First-principles data

r2SCAN gives Ta2Nb2CN3 [Cm] (+3% uniaxial strain along [100]) an a-axis length of 10.71 Å, a unit-cell edge length b of 3.090 Å, a length of lattice vector c of 5.403 Å, a calculated density of 11.35 g/cc, an average nearest-neighbour interatomic distance of 2.167 Å and a shortest N–neighbor distance in the first coordination shell of 2.200 Å.

PBE gives monoclinic HfSi4Ti3 [Pm, No. 6] an a-axis length of 5.078 Å, a unit-cell edge length b of 3.680 Å, a length of lattice vector c of 6.643 Å, a calculated density of 5.811 g/cc, an average nearest-neighbour interatomic distance of 2.513 Å and a lattice parameter β (conventional cell) of 90.51 degrees.

r2SCAN predicts that tetragonal F7GeTl3 [P4/mbm, No. 127] (+1.6% equibiaxial strain in (001)) has an a-axis length of 8.076 Å, a length of lattice vector c of 5.845 Å, a calculated density of 7.132 g/cc, an average nearest-neighbour interatomic distance of 2.179 Å, a shortest Ge–neighbor distance in the first coordination shell of 1.809 Å and a d_max from Ge to its first coordination shell of 1.814 Å.

PBE gives monoclinic HfN2Zr [C2/m, No. 12] (C2/m atomic arrangement with 58% mixed pairs) an a-axis length of 10.70 Å, a unit-cell edge length b of 3.227 Å, a length of lattice vector c of 11.21 Å, a calculated density of 10.39 g/cc and an average nearest-neighbour interatomic distance of 2.266 Å.

PBE gives Pt2Cu3Al5 [P4/mmm] (-1.5% biaxial strain in the (001) plane) an a-axis length of 3.096 Å, a length of lattice vector c of 14.46 Å, a calculated density of 8.576 g/cc, an average nearest-neighbour interatomic distance of 2.610 Å, a shortest Pt–neighbor distance in the first coordination shell of 2.636 Å and a d_max from Pt to its first coordination shell of 3.096 Å.

PBEsol gives tetragonal Co5Fe2Ni [P4/mmm, No. 123] an a-axis length of 2.445 Å, a length of lattice vector c of 14.14 Å, a calculated density of 9.136 g/cc and an average nearest-neighbour interatomic distance of 2.443 Å.

r2SCAN+D3(BJ) gives trigonal PtS2Se2Sn [P3m1, No. 156] an a-axis length of 3.679 Å, a length of lattice vector c of 23.10 Å, a calculated density of 6.570 g/cc, an average nearest-neighbour interatomic distance of 2.530 Å, a shortest Sn–neighbor distance in the first coordination shell of 2.572 Å and a d_max from Sn to its first coordination shell of 2.673 Å.

PBE predicts that Cd5S3Se2 [Cm] (+3% biaxial strain in the (001) plane) has an a-axis length of 14.58 Å, a unit-cell edge length b of 4.394 Å, a length of lattice vector c of 10.39 Å, a calculated density of 4.835 g/cc, an average nearest-neighbour interatomic distance of 2.607 Å and a shortest Cd–neighbor distance in the first coordination shell of 2.582 Å.

PBEsol predicts that rhombohedral MgO3Os [R-3, No. 148] (remark: doubtful) has an a-axis length of 4.838 Å.

PBE gives tetragonal Ba2O9SrTi3 [P4mm, No. 99] (-1.6% equibiaxial strain in (001)) an a-axis length of 3.909 Å, a length of lattice vector c of 12.74 Å, a calculated density of 5.543 g/cc, an average nearest-neighbour interatomic distance of 2.062 Å, a shortest Sr–neighbor distance in the first coordination shell of 2.657 Å and a d_max from Sr to its first coordination shell of 2.988 Å.

As measured, Al2Ti (Cmmm) has a = 3.959, b = 12.094 Å (diffraction, on the paper's own axes). As measured, unstrained Al2Ti (I41/amd) has a density of 3.512 g/cm³ (X-ray density). PBE gives orthorhombic Al2Ti [Cmmm, No. 65] (uniaxial [010] strain of -2%) an a-axis length of 3.948 Å, a unit-cell edge length b of 11.90 Å, a length of lattice vector c of 4.029 Å, a calculated density of 3.571 g/cc, an average nearest-neighbour interatomic distance of 2.715 Å and a shortest Al–neighbor distance in the first coordination shell of 2.701 Å.

Measurements on unstrained BaCd2P2 (P-3m1) find a = 4.402 Å (powder, Guinier X-ray diffraction). PBE predicts that BaCd2P2 [P-3m1] (-0.8% biaxial strain in the (0001) plane) has an a-axis length of 4.415 Å, a length of lattice vector c of 7.640 Å, a calculated density of 5.460 g/cc, an average nearest-neighbour interatomic distance of 2.788 Å, a shortest Ba–neighbor distance in the first coordination shell of 3.256 Å and a d_max from Ba to its first coordination shell of 3.256 Å.

PBEsol predicts that triclinic Se7Te5 [P1, No. 1] (+1% equibiaxial strain in (001)) has an a-axis length of 5.562 Å, a unit-cell edge length b of 8.286 Å, a length of lattice vector c of 8.226 Å, a calculated density of 6.034 g/cc, an average nearest-neighbour interatomic distance of 2.564 Å and a shortest Se–neighbor distance in the first coordination shell of 2.473 Å.

As measured, unstrained Sb (A7, R-3m) has a = 4.307, c = 11.273 Å (299 K). As measured, unstrained Sb (R-3m) has a density of 6.62 g/cm³ (as-cast). PBEsol gives rhombohedral Sb [R-3m, No. 166] (uniaxial [11-20] strain of -1%) an a-axis length of 4.331 Å, a length of lattice vector c of 11.08 Å, a calculated density of 6.790 g/cc, an average nearest-neighbour interatomic distance of 2.921 Å, a shortest Sb–neighbor distance in the first coordination shell of 2.921 Å and a d_max from Sb to its first coordination shell of 3.298 Å.

PBEsol gives monoclinic AgCo2Cu [P2/m, No. 10] (+2.25% equibiaxial strain in (001)) an a-axis length of 4.486 Å, a unit-cell edge length b of 2.649 Å, a length of lattice vector c of 4.504 Å, a calculated density of 9.472 g/cc, an average nearest-neighbour interatomic distance of 2.605 Å and a shortest Cu–neighbor distance in the first coordination shell of 2.605 Å.

r2SCAN predicts that Mg2ScPO2 [I4/mmm] (at 8 GPa) has an a-axis length of 3.779 Å, a length of lattice vector c of 10.74 Å, a calculated density of 3.390 g/cc, an average nearest-neighbour interatomic distance of 2.114 Å, a shortest O–neighbor distance in the first coordination shell of 1.976 Å and a d_max from O to its first coordination shell of 2.107 Å.

PBEsol predicts that Ti2SiGe [C2/m] has an a-axis length of 5.666 Å, a unit-cell edge length b of 7.536 Å, a length of lattice vector c of 2.835 Å, a calculated density of 5.478 g/cc, an average nearest-neighbour interatomic distance of 2.616 Å and a lattice parameter β (conventional cell) of 100.3 degrees.

Experiment gives Rh (Fm-3m) a = 3.804 Å (cF4) and a density of 12.41 g/cm³ (wrought metal). PBEsol gives face-centered cubic Rh an a-axis length of 3.783 Å, a calculated density of 12.63 g/cc and an average nearest-neighbour interatomic distance of 2.675 Å.

PBEsol predicts that rhombohedral GeN8Si5 [R-3m, No. 166] has an a-axis length of 5.528 Å, a length of lattice vector c of 13.61 Å, a calculated density of 4.498 g/cc and an average nearest-neighbour interatomic distance of 1.817 Å.

PBEsol gives trigonal MnNPSn [P3m1, No. 156] an a-axis length of 3.321 Å, a length of lattice vector c of 6.722 Å, a calculated density of 5.655 g/cc, an average nearest-neighbour interatomic distance of 2.037 Å, a shortest P–neighbor distance in the first coordination shell of 2.194 Å and a d_max from P to its first coordination shell of 2.194 Å.

As measured, AgVO3 (C2/c) has a = 10.437, b = 9.897, c = 5.532 Å (X-ray diffraction, on the paper's own axes). As measured, AgVO3 (orthorhombic) has a density of 5200 kg/m³. PBE predicts that AgVO3 [C2/c] has an a-axis length of 11.35 Å, a unit-cell edge length b of 10.63 Å, a length of lattice vector c of 5.813 Å, a calculated density of 4.276 g/cc, an average nearest-neighbour interatomic distance of 1.805 Å and a lattice parameter β (conventional cell) of 113.7 degrees.

PBE+D3(BJ) predicts that orthorhombic MoNbS8Sn2 [Pmm2, No. 25] has an a-axis length of 3.414 Å, a unit-cell edge length b of 11.62 Å, a length of lattice vector c of 6.171 Å, a calculated density of 4.629 g/cc and an average nearest-neighbour interatomic distance of 2.472 Å.

PBE predicts that monoclinic Cd4SSe2Te [Cm, No. 8] (uniaxial [010] strain of -2%) has an a-axis length of 14.61 Å, a unit-cell edge length b of 4.313 Å, a length of lattice vector c of 7.681 Å, a calculated density of 5.340 g/cc, an average nearest-neighbour interatomic distance of 2.640 Å and a shortest Se–neighbor distance in the first coordination shell of 2.672 Å.

PBE+U gives orthorhombic Cd5GdMg2 [Cmcm, No. 63] an a-axis length of 7.700 Å, a unit-cell edge length b of 10.16 Å and a length of lattice vector c of 9.648 Å.